Compound  Space group  Case  Method  Remark  Result  lab value
rock-salt InSe  Fm-3m  -  LDA  doubtful: it includes the strain energy of another functional's geometry  relative total energy (P63/mmc phase taken as zero) 21.30 meV/atom  -
WGeO4  Pnna  biaxial ε_∥ = -0.5%, (010) plane  r²SCAN  -  E(ε) − E(0) 0.563 meV/atom; average in-plane stress (tensile positive) -1.002 GPa  -
Pt  Fm-3m  -  GFN1-xTB (tight binding)  -  elastic stiffness c11 198.0 GPa; elastic stiffness c12 188.0 GPa; elastic stiffness c44 -15.77 GPa  C11 = 348.7 GPa (single crystal, 300 K, inelastic X-ray scattering), C12 = 250.7 GPa (single crystal, 300 K), C44 = 76.5 GPa (single crystal, 300 K)
As  -  sheet, +1% uniaxial strain in its plane, at right angles to a shortest lattice vector  revTPSS  -  calculated energy gap 0.67 eV  -
SnSiO4  F-43m  -  GGA-PBEsol  -  Hill shear modulus 22.01 GPa; VRH Young's modulus 61.91 GPa; elastic stiffness c11 124.5 GPa; elastic stiffness c12 102.5 GPa; elastic stiffness c44 34.97 GPa  -
Sr2FeNiO6  P4/mmm  under +3.38% shear between [001] and [100]  AM05  -  density of states within about 0.2 eV of the Fermi energy 0.602 states/eV per atom; largest atomic spin magnetic moment 2.593 μB  -
CsCaH3  Pm-3m  +2% biaxial strain in the (111) plane  r²SCAN+D4  -  orientationally averaged effective hole mass (harmonic average) 0.965 m_e; E(ε) − E(0) 2.807 meV/atom; average in-plane stress (tensile positive) 1.133 GPa  -
NbZrSi2O8  I-4m2  -  GGA-PBE  -  formation energy from the elements -2.80 eV/atom  -
PNbS4  I-4  -  MACE-MPA-0 (machine-learned potential)  -  atomic volume 26.7 A^3/atom  -
Y2Sc2GaN5  C2/m  lattice parameters set to Y2Sc2InN5 values  GGA-PBE  -  orientationally averaged effective hole mass (harmonic average) 0.425 m_e  -
YScN2  P4/mmm  -  PET-MAD-S 1.6 (machine-learned potential)  -  lowest zone-center optical phonon frequency (negative if imaginary) 36.77 1/cm  -
Y2InN3  P-3m1  -  LDA  -  lowest zone-center optical phonon frequency (negative if imaginary) 98.22 1/cm  -
4H-SiC  P63mc  biaxial ε_∥ = +4.5%, (0001) plane  GGA-PBEsol  -  E(ε) − E(0) 70.39 meV/atom; average in-plane stress (tensile positive) 22.21 GPa  -
ZrTiSi2  P-6m2  -  GGA-PBE  -  density of states within about 0.2 eV of the Fermi energy 0.227 states/eV per atom  -
La2FeScO6  P4/mmm  at 20 GPa  HSE  -  calculated energy gap 0.00 eV  -
Pb3Ti2SnO9  Pm  biaxial ε_∥ = +1.5%, (001) plane  GGA-PBEsol  -  orientationally averaged effective hole mass (harmonic average) 0.595 m_e; E(ε) − E(0) 3.741 meV/atom; average in-plane stress (tensile positive) 3.264 GPa  -
ZrTe2  P-3m1  biaxial ε_∥ = -0.5%, (0001) plane  PBE+D3(BJ)  -  strain perpendicular to the (0001) plane 0.256 %  -
In3AsSb2  I-4m2  +0.75% biaxial strain in the (100) plane  GGA-PBEsol  -  unit-cell edge length c 19.21 angstrom; density 5.599 g/cm^3; mean NN distance 2.750 angstrom; shortest As–X distance (X in the first shell) 2.687 angstrom; d_max from As to its first coordination shell 2.697 angstrom; strain perpendicular to the (100) plane -0.552 %  -
Cs3As  Fm-3m  -  GGA-PBE  -  formation energy from the elements -0.21 eV/atom  -
Pt3Al  Pm-3m  on the lattice of Pt3In  GGA-PBEsol  without LO-TO splitting  maximum zone-center phonon frequency (no LO-TO splitting) 164 1/cm  -
CaCl2-type CaBr2  Pnnm  -  HSE06@PBE  -  calculated energy gap 5.97 eV  -
BaAl2HfO6  P4/mmm  at 6 GPa  mBJ  -  m_e* 0.68 m_e  -
Sn2GeTe3  P-3m1  biaxial ε_∥ = +1.6%, (10-10) plane  PET-OMat-S (machine-learned potential)  -  atomic volume 31.3 A^3/atom  -
Hf3ZrC2N2  C2/m  biaxial ε_∥ = -1.2%, (001) plane  GGA-PBE  -  d_max from Zr to its first coordination shell 2.337 angstrom; strain perpendicular to the (001) plane 0.635 %  -